ScTaMn4 [P-6m2] / PET-OMat-S (machine-learned potential) / average volume per atom: 13 Å³/atom
spinel tricobalt tetrasulfide, +1.5% [001] uniaxial strain / PBEsol / average volume per atom: 14 Å³/atom [expt.: unstrained Co3S4 (Fd-3m): volume = 14.84 Å³/atom (diffraction)]
InGaAl2N4 [Cm] / PET-OMAD-S+D3(BJ) (machine-learned potential) / average volume per atom: 12 Å³/atom
CrReO6 [P4/mmm], at 5 GPa / PBEsol / computed band-gap energy: 0.0 eV
B3 zinc oxide / PBEsol / G_Hill: 39.56 GPa / Young's modulus (Voigt–Reuss–Hill average): 108.8 GPa / stiffness matrix element C11: 170.6 GPa / stiffness matrix element C12: 132.5 GPa / stiffness matrix element C44: 64.16 GPa [expt.: ZnO (P63mc): shear modulus = 47 GPa, Young's modulus = 122 GPa (single crystal)]
Ba2RuNbO6 [Fm-3m] / PBE / net magnetic moment μ: 0.1 μB/atom
TaNb3 [Pm-3n] / PBEsol / formation enthalpy: 0.1 eV/atom
Mg2Sb2O7 [C2/m] / SevenNet-0 (machine-learned potential) / average volume per atom: 14 Å³/atom
Cu2O [Pn-3m], -0.75% uniaxial strain along [001] / rigid-ion Morse (force field) (remark: without LO-TO splitting) / highest phonon wavenumber at q = 0 (without LO–TO splitting): 708 cm-1 [expt.: unstrained Cu2O (cuprite, Pn-3m): highest zone-centre phonon = 605 cm⁻¹ (single crystal, infrared reflectance with Kramers-Kronig transformation)]
Ge2Si5C5 [P3m1], at 2 GPa / GFN1-xTB (tight binding) (remark: doubtful: it relaxed to a cell whose proportions differ from the given one's by over 8%) / density of states within about 0.4 eV of the Fermi energy: 0.236 states/eV per atom
lanthanum disilicide [P4132] / PBEsol / formation enthalpy: -0.5 eV/atom [expt.: LaSi2 (I41/amd): formation enthalpy = -44.4 kcal/mol (298 K)]
Ge3SiO8 [R-3] / HSE06@PBE / computed band-gap energy: 3.4 eV
SiSn [F-43m] / PBEsol (remark: without LO-TO splitting) / highest phonon wavenumber at q = 0 (without LO–TO splitting): 345 cm-1
CuBiNF [P3m1] / rev-vdW-DF2 / m_e*: 0.75 m_0
GeHf2N4 [Pm] / PET-OMat-S (machine-learned potential) / formation enthalpy: -1.0 eV/atom
cobalt chromate [Pnma], sheared by +1.5% between the [001] and [100] axes / PBEsol / net magnetic moment μ: 0.1 μB/atom
InBP2 [P3m1] / PET-OMat-S (machine-learned potential) / average volume per atom: 18 Å³/atom
TaSiGe2 [P3m1] / LDA (remark: doubtful: it includes the strain energy of another functional's geometry) / formation enthalpy: 0.7 eV/atom
Mg3ScAg4 [Im-3m] / optB88-vdW (remark: doubtful: it includes the strain energy of another functional's geometry) / formation enthalpy: -0.2 eV/atom
sodium oxide [Pn-3m] / HSE06 / computed band-gap energy: 1.8 eV
GaAlO3 [Cm] / optB88-vdW / computed lowest direct bandgap: 3.393 eV [expt.: GaAlO3 (alloy, R-3c): band gap = 6.45 eV (film, XPS energy-loss onset)]
Zn2SnSiO6 [R3], sheared by +3.38% between the [0001] and [1-100] axes / CHGNet 0.3.0 (machine-learned potential) / E(ε) − E(0): 2.291 meV/atom / shear stress: 2.113 GPa
wurtzite boron phosphide [P63mc] / PBE / static ε_r: 9 [expt.: BP (phase not stated): static permittivity = 11 (zero frequency)]
TiTaNi2Si4 [P2/m] / PBEsol (remark: doubtful: it includes the strain energy of another functional's geometry) / formation enthalpy: -0.5 eV/atom